First-principles data

Task: estimate the r2SCAN+rVV10 result for CsSrPd3Sb3 (Pmmm, #47).
Answer: magnetization M 0.0 μB/atom

Task: estimate the DFT-PBE result for ScMgGa (P-62m, #189).
Answer: magnetization M 0.0 μB/atom

Task: estimate the DFT-r2SCAN result for PrThAl4 (P6/mmm, #191).
Answer: atomic volume 24 Å^3/atom

Q: What does r2SCAN+D4 give for AuOF (P21/c, #14)?
A: The atomic volume is 14 Å^3/atom.

Task: estimate the DFT-r2SCAN result for BaO2 (Pnma, #62).
Answer: atomic volume 17 Å^3/atom
In experiments on BaO2 (I4/mmm), the volume is 16.33 Å³/atom (diffraction).

Task: estimate the DFT-HSE06 result for K2GeWO6 (Fm-3m, #225).
Answer: calculated energy band gap 4.1 eV

Q: What does VASP (PBEsol) give for ZnTe, doped with 10^16.6 cm⁻³ P, grown at 700 °C with anion share 0.3?
A: The log₁₀(p/cm⁻³) is 17.66, the acceptor depth is 0.0447 eV and the supersaturation in energy terms is -1.02 eV.

Task: estimate the DFT-PBEsol result for the Si(111) surface with 2/3 ML of H and 1/3 ML of Br at a strain of −1% (remark: counted from the hydrogen-terminated face).
Answer: induced surface stress Δσ_s 0.0713 N/m

Task: estimate the DD-r2SCANH with spin-orbit coupling result for spinel CdGa2O4 (Fd-3m).
Answer: calculated energy band gap 4.4 eV
As measured, it has a band gap of 3.5 eV (powder, diffuse reflectance).

Q: What does DD-r2SCANH with spin-orbit coupling give for SnCl4 (P21/c)?
A: The bandgap difference (lowest direct − fundamental, DD-r2SCANH) is 0.00 eV.

Q: What does DFT-r2SCAN give for CaPdSi3 (112) (I4mm, #107)?
A: The E_surf is 0.9 J/m2.

Q: What does DFT-r2SCAN give for La2Pt2InSnGe2 (Immm, #71)?
A: The heat of formation is -1.0 eV/atom.

Q: What does DFT-r2SCAN give for LuCu4Al8 (I4/mmm, #139)?
A: The density is 5.59 g/cm³, the energy relative to the most stable decomposition products is 3 meV/atom, the E_coh per atom is 4.06 eV/atom and the electronic density of states at the Fermi level N(E_F) is 0.26 per eV per atom.

Q: What does r2SCAN+rVV10 give for ordered CsAgI0.5Br1.5 (Amm2, #38)?
A: The calculated smallest direct gap is 2.90 eV.

Task: estimate the DFT-r2SCAN result for KLuTiO4 (Pnma, #62).
Answer: atomic volume 15 Å^3/atom

Task: estimate the r2SCAN+rVV10 result for ZnAs2 (C2221).
Answer: density 4.98 g/cm³ and E_coh per atom 2.75 eV/atom
In experiments on ZnAs2 (orthorhombic), the density is 5.08 g/cm³.

Task: estimate the PBE bands corrected to HSE06 with PBE electron-phonon scattering, in energy-diffusion and device equations result for a 9 µm, 2×10¹⁵ cm⁻³ doped 3C-BN drift region.
Answer: V_BD 3250 V

Task: estimate the DFT-r2SCAN result for CeBe2N2 (I4/mmm, #139).
Answer: magnetization M 0.0 μB/atom

Task: estimate the optB86b-vdW result for rhombohedral BiI3 (0001).
Answer: VBM depth below vacuum 6.5 eV
In the lab, BiI3 (R-3) shows an ionisation energy of 6.3 eV (film, ultraviolet photoelectron spectroscopy).

Q: What does VASP (PBEsol with hybrid band edges) give for a crystal of ZnTe with arsenic doping of 10^18.06 per cm³, thermally annealed at 500 °C following 1000 °C growth at anion share 0.5 under hydrogen at 10^−1 bar (remark: in holes, at the solubility limit)?
A: The log₁₀(doping limit/cm⁻³) is 19.23.

Q: What does DFT-r2SCAN give for C11b Ti2Pd?
A: The heat of formation is -0.5 eV/atom.

Task: estimate the r2SCAN+rVV10 result for ScPd3B (Pm-3m, #221).
Answer: density 8.49 g/cm³, E_coh per atom 5.30 eV/atom and electronic density of states at the Fermi level N(E_F) 0.568 per eV per atom

Task: estimate the r2SCAN+rVV10 result for K2CoIrS4 (P2/m, #10).
Answer: atomic volume 19 Å^3/atom

Q: What does r2SCAN+rVV10 give for Sr2PCl (Fd-3m)?
A: The density is 3.39 g/cm³, the energy relative to the most stable decomposition products is -30 meV/atom and the E_coh per atom is 4.16 eV/atom.